First-principles data

Task: estimate the PET-MAD-S 1.6 (machine-learned potential) result for InLiP (space group P-3m1, no. 164).
Answer: shear modulus (VRH average) 33.85 GPa, Hill-averaged Young's modulus 83.06 GPa, single-crystal elastic constant C11 98.98 GPa, single-crystal elastic constant C12 25.45 GPa, single-crystal elastic constant C13 26.70 GPa and single-crystal elastic constant C33 100.7 GPa

Task: estimate the DFT (PBEsol) result for η-AuSn4 (space group Ccce, no. 68) (+1.6% strain along [001], no Poisson relaxation).
Answer: calculated electronic band gap 0.00 eV

Q: What does PET-MAD-S 1.6+D3(BJ) (machine-learned potential) give for t-Se (+3% uniaxial deformation along [0001])?
A: The volume per atom is 27.4 A^3/atom.
When unstrained Se (P3121) is measured, the volume is 27.26 Å³/atom (diffraction).

Task: estimate the r2SCAN+rVV10 result for AsRhSe (space group P2_13, no. 198).
Answer: calculated electronic band gap 1.12 eV

Task: estimate the GAM result for Be2GeP4Ti (space group I-4, no. 82).
Answer: E_f 0.10 eV atom⁻¹

Task: estimate the PBEsol+DMFT result for AsO4Rh (space group Cmmm, no. 65).
Answer: max. long-lived d moment (PM state) 0.000 μ_B and highest instantaneous on-site magnetic moment of the d electrons 1.021 μ_B

Q: What does DFT (PBEsol) give for F3Na3O3W (space group R3, no. 146)?
A: The calculated electronic band gap is 4.55 eV.

Task: estimate the DFT (PBEsol) result for BiEr2Te (space group R-3m, no. 166).
Answer: E_f -1.29 eV atom⁻¹